* trigonal Nb2Si [P-3m1, #164]: PET-OMat-S (machine-learned potential) volume 18 Å³/atom
* cubic S2Zr [Fm-3m, #225]: DFT (PBEsol) mean Fermi velocity 3.524 10⁵ m/s
* orthorhombic Ga4Ni2O9 [Pbam, #55]: PBE+U net magnetic moment 0.1 μB/atom
* orthorhombic O6PbSrTi2 [Imm2, #44], on the lattice of BaSrTi2O6: DFT (PBEsol) (remark: doubtful) hole mass (harmonic mean over directions) 1.058 m_e
* rhombohedral As2ScV [R-3m, #166], +1.6% biaxial strain in the (0001) plane, other dimensions held: DFT (PBEsol) density of states within about 0.2 eV of the Fermi level 0.962 states/eV per atom, mean Fermi velocity 2.050 10⁵ m/s, spin polarisation near the Fermi level 75.82 %, largest spin moment on one atom 1.654 μB, energy relative to the unstrained cell 6.118 meV/atom, mean in-plane stress, positive in tension 3.459 GPa
* monoclinic GeSi7Sn2 [Cm, #8], -1% biaxial strain in the (010) plane: DFT (PBE) (remark: doubtful) mean electron effective mass 0.27 m_e
* α-MoO3 [Pnma]: DFT-LDA (remark: doubtful: it includes the strain energy of another functional's geometry) formation energy -2.2 eV/atom; vs lab value: formation enthalpy -180 kcal/mol
* beta-N4Si3, started as P63: hybrid DFT (HSE06) calculated smallest direct gap 5.928 eV; vs lab value: N4Si3 (cubic spinel, Fd-3m): band gap 4.8 eV (powder, soft X-ray absorption and emission spectroscopy)
* tetragonal O6WYbZr [P4mm, #99], on the lattice of YbTiWO6: DFT (PBEsol) mean distance to the nearest neighbour 1.957 Å, mean distance from the Zr site to its 6 nearest neighbours 2.019 Å
* Ag2Se [Fm-3m]: PBEsol0 (remark: doubtful: the run may have ended in a false, metastable or unconverged electronic or spin state) calculated smallest direct gap 0.521 eV; vs lab value: Ag2Se (P212121): band gap 0.2 eV (polycrystal)
* tetragonal Co3Mn2Ni3 [P-4m2, #115]: MEAM (force field) volume 11 Å³/atom
* monoclinic NbSe5Ta [Cm, #8], +3% uniaxial strain along [001]: DFT (PBE) lattice constant a 10.22 Å, lattice constant b 8.580 Å, lattice constant c 6.891 Å, density 4.838 g/cm³, mean distance to the nearest neighbour 2.402 Å, shortest distance from Ta to its first shell of neighbours 2.359 Å
* GeSb2Te4, nanosheet: DFT (PBEsol) (remark: doubtful) ionization energy 4.6 eV
* HfZrSi2O8 [Immm]: LAK mean electron effective mass 0.62 m_e
* orthorhombic B2CoFe2Ni [Fmm2, #42]: revPBE (remark: doubtful: it includes the strain energy of another functional's geometry) formation energy -0.2 eV/atom
* trigonal Ga2InO6Sc [P-3m1, #164], -2% biaxial strain in the (10-10) plane: DFT (PBEsol) volume 11 Å³/atom
* tetragonal Cr2O4Zn [I4_1/amd, #141], +2.25% biaxial strain in the (001) plane: hybrid DFT (HSE06) calculated smallest direct gap 4.262 eV, largest spin moment on one atom 2.856 μB
* orthorhombic AlIn2Sb3 [C222, #21]: PET-OMat-S (machine-learned potential) volume 34 Å³/atom
* tetragonal BaO6PbZr2 [I4mm, #107], +1.6% biaxial strain in the (001) plane: DFT (PBEsol) (remark: doubtful) hole mass (harmonic mean over directions) 1.506 m_e
* rhombohedral GaInO3 [R-3, #148], +1% uniaxial strain along [1-100], other dimensions held: DFT (PBEsol) calculated band gap 1.6 eV; vs lab value: unstrained GaInO3 (β-Ga2O3 type, C2/m): band gap 3.3 eV (approximate)
* cubic CdHgNi4O8 [F-43m, #216]: DFT (PBE) (remark: doubtful: it includes the strain energy of another functional's geometry) formation energy -0.7 eV/atom
* rhombohedral CdCsO6P3 [R3, #146]: MACE-MPA-0+D3(BJ) (machine-learned potential) bulk modulus 34 GPa
* TiTaRuCu [F-43m], at 2 GPa: DFT (PBE) lattice constant a 6.217 Å, density 10.88 g/cm³, mean distance to the nearest neighbour 2.692 Å
* tetragonal LaNaOS [P4/nmm, #129], on the lattice of LaAgOS: DFT (PBE) mean distance to the nearest neighbour 2.530 Å, mean distance from the Na site to its 8 nearest neighbours 2.791 Å